DFT results

NiAl (Pm-3m) by r2SCAN => bulk modulus 176 GPa [measured: bulk modulus 158 GPa]
β-N4Si3 (P6_3/m), point defect Ir_{Si}, net spin 0 μB at charge -3 and 1 μB at charge -4 by HSE06 (remark: an unsure charge correction; such barriers missed their lab check, and real ones can be far lower) => classical capture barrier from the configuration-coordinate curves (electron capture at charge -3) 0.01 eV, Marcus capture barrier (electron capture at charge -3) 0.00 eV, Marcus capture barrier (hole capture at charge -4) 2.46 eV
corundum (Al2O3), point defect Mg_{Al}, with the pure elements as reservoirs by rev-vdW-DF2 with HSE06 band edges (remark: not checked against measurements) => formation energy with Fermi level in mid gap 1.11 eV, most stable charge with Fermi level in mid gap -1 e
nonpolar o-phase (Pbcn) HfO2 (101) film with 5 layers of metal ions and vacuum on both sides, indexed on a 4.9 × 5.7 × 5.2 Å cell, bare by r2SCAN+rVV10 (remark: this method missed its lab check) => change from the bulk in the spacing between cation layers 1 and 2 (counted from the surface, mean of both faces) -18.3 %, change from the bulk in the spacing between cation layers 2 and 3 (counted from the surface, mean of both faces) 8.0 %
wurtzite-type GaN with zinc substituted on 8.33% and hafnium on 8.33% of the cation sites, stress-free, one quasi-random Ga40Zn4Hf4N48 cell, single domain by PBEsol (remark: not checked against measurements) => elastic constant C11 312 GPa, elastic constant C12 131 GPa, elastic constant C13 104 GPa, elastic constant C33 318 GPa, elastic constant C44 80 GPa
P21/c monoclinic phase of ZrO2 with Ca dopants at 3.12% of cation sites and charge-neutralizing O vacancies at 1.56% of sites, clamped to the polar phase's (001) plane at -1% biaxial strain, in its own lowest orientation, one quasi-random Zr31CaO63 cell by LDA (remark: not checked against measurements) => mean static permittivity (at fixed strain) 18.6, static permittivity normal to the film (at fixed strain, with its long axis along the film's normal and its twofold axis in the film's plane) 15.7, mean optical permittivity 5.24, lowest principal static permittivity (at fixed strain) 15.6, middle principal static permittivity (at fixed strain) 19.7, highest principal static permittivity (at fixed strain) 20.7
cubic In2O3, V_{In}-Mg_{In}, charge -1, spin 1/2, on the In site with 6 O at a mean 2.18 Å and the In site with 6 O at a mean 2.19 Å, about C1 symmetry, nucleus: O with 1 O at 1.31 Å and 2 In at 2.42 to 2.49 Å, 1.31 Å from the atom with the most spin by HSE06 => net p spin on the atom (in its PAW sphere) 0.369 electrons
O in place of one N atom 4.3 Å below the TiN(100) surface by rev-vdW-DF2 (remark: run without spin, though it may be magnetic) => height of O above the clean surface's top atoms -4.30 Å, displacement of O from the lattice site 0.00 Å, distance from O to the nearest Ti 2.17 Å, Bader charge of O -1.39 e, largest displacement of a host atom 0.09 Å
bimolecular surface reaction of N(CH3)2 and H2O adsorbates to HN(CH3)2 and OH adsorbates on the (110) face of tungsten by RPBE//rev-vdW-DF2 (remark: not checked against measurements) => reaction energy (each species adsorbed separately) -0.58 eV
regular Si-O bond near the interface of monoclinic HfO2(001) on amorphous SiO2, 0.6 Å into the amorphous SiO2 from interface 1, total charge 0, reaction: Si-O + H2 → Si-H + H-O by r2SCAN+rVV10 (remark: one path at one site in one model; the bonds that change differ from those named; may include a change elsewhere in the stack; not checked against measurements) => energy of the initial state relative to the neutral site alone and H2 in the gas -0.12 eV, energy of the final state relative to the neutral site alone and H2 in the gas 0.89 eV
reaction Rh(Me-amd)(CO)2* → Rh(CH3NC(CH3)NCH2)(CO)2* + H* on Al/Rh-terminated RhAl(110), Me-amd: N,N'-dimethylacetamidinate by harmonic transition-state theory on rev-vdW-DF2 (remark: this method missed its lab check on barriers) => log10 of the forward rate constant in s⁻¹ (200 °C) 6.2, log10 of the forward rate constant in s⁻¹ (300 °C) 7.6, log10 of the forward rate constant in s⁻¹ (400 °C) 8.6, log10 of the backward rate constant in s⁻¹ (300 °C, per site at unit coverages) 5.2, log10 of the reaction probability per collision from the gas (300 °C) 0.0
Ru(0001)-(2×2) with 0.25 ML of O in hcp sites, Br atom (bonded to Hf, and to 3 Ru of the surface; one of 2 alike) of intact adsorbed HfBr4, coverage 0.99 per nm² by RPBE ΔSCF on r2SCAN+rVV10 geometries (remark: its lab check passed, but had no case like this; partly dissociated, with a bond stretched by over 18%; a bond of the surface opens) => core-level Br 3d5/2 binding energy (from the Fermi level, calibrated to one measured line) 69.43 eV
aqueous conversion of [Zn(C3H4N2)(OH)(H2O)3]⁺ (trigonal bipyramidal, singlet, ligand bound by 1 ring N, protonated at ring N) to [Zn(C3H4N2)(OH)(H2O)2]⁺ (tetrahedral, singlet, ligand bound by 1 ring N, protonated at ring N), balanced by liquid water; ligand, in any protonation state: pyrazole by r2SCAN-D4/SMD//B3LYP-D4 with no outer waters (remark: not checked against measurements) => standard Gibbs energy change at 25 °C 3.0 kJ/mol
OH⁻-induced Si–Si cleavage of SiH2(OH)-SiH(SiH3)2 in water (cluster model for Si), 3 further explicit waters, etchant at 1 mol/L, direct path with no adduct by DLPNO-CCSD(T)/CBS//B3LYP-D4 plus ωB97M-V/SMD solvation (remark: this method missed its lab check; the change with temperature is unreliable) => log10 of the Eyring rate per bond in s⁻¹ (80 °C, 1 mol/L of etchant) 0.3
wurtzite-type Al0.75Sc0.25N with zinc substituted on 4.17% and hafnium on 4.17% of the cation sites, stress-free, one quasi-random Al32Sc12Hf2Zn2N48 cell by r2SCAN+rVV10 => mean Bader charge of Al 2.49 e, mean Bader charge of Hf 2.32 e, mean Bader charge of Sc 1.89 e, mean Bader charge of Zn 1.08 e, mean Bader charge of N -2.28 e
wurtzite GaN with Ca on 8.33% of the cation sites and Hf on 8.33% of the cation sites, (0001) film at +2% biaxial strain, one quasi-random Ga40Ca4Hf4N48 cell, single domain by PBEsol (remark: not checked against measurements) => piezoelectric constant e33 1.50 C/m², piezoelectric constant e31 -0.30 C/m², piezoelectric constant e15 -0.19 C/m², piezoelectric constant e31,f of a clamped film -0.87 C/m²